First-principles data

Calculations on ZnSnBi2 in I-42d (+1.5% uniaxial strain along [001]) with MS-PBEl yield a density of states within about 0.2 eV of the Fermi level of 0.108 states/eV per atom.
Calculations on GaPbIO6 in P312 with r²SCAN+rVV10 yield a volume of 13.7 Å³/atom.
Calculations on Mg2NiO3 in Immm with PBEsol yield an elastic Debye temperature of 770.2 K.
With PBEsol, we obtain for Au2CuAl in P4/mmm (on the lattice of Pt2CuAl) a calculated band gap of 0.00 eV.
Calculations on HfScCu in I4mm with WC yield a density of states within about 0.2 eV of the Fermi level of 1.315 states/eV per atom and a mean Fermi velocity of 2.222 10⁵ m/s.
With MACE-MPA-0 (machine-learned potential), we obtain for vanadium digermanide in I4/mmm a volume of 14.9 Å³/atom.
With PBEsol, we obtain for Sn2HfSiO8 in Cmmm a static dielectric constant of 21.5.
With rVV10, we obtain for TaPt2S3Te2Se in Cm a formation energy of -0.49 eV/atom.
Calculations on YPt2In in Fm-3m with r2SCAN yield a density of 12.73 g/cm³, a mean distance to the nearest neighbour of 2.930 Å, a lattice constant a of 6.766 Å and a mean distance from the Y site to its 8 nearest neighbours of 2.930 Å.
Calculations on Na2MgSiTe4 in I-42m with r²SCAN+D4 yield a formation energy of -0.74 eV/atom.
With optB88-vdW, we obtain for magnesium monosulfide in P4_2/mnm a volume of 24.4 Å³/atom. Experiment gives MgS (Fm-3m) a volume of 17.61 Å³/atom (diffraction).
With r²SCAN+D3(BJ)-ATM, we obtain for GaO in Immm a volume of 13.3 Å³/atom.
Calculations on iridium in I4/mmm with vdW-DF3-opt1 yield a calculated band gap of 0.00 eV. As measured, Ir (Fm-3m) has a band gap of 0 eV (a metal, no gap).
Calculations on In2GaAlN4 in P3m1 with HSE12s yield a calculated smallest direct gap of 1.666 eV.
With PBEsol, we obtain for Zn4SeTe3 in I-42m a volume of 26.4 Å³/atom.
With optB88-vdW, we obtain for Ga3Al2N4P in R3m (+1% biaxial strain in the (10-10) plane) a density of states within about 0.2 eV of the Fermi level of 0.061 states/eV per atom.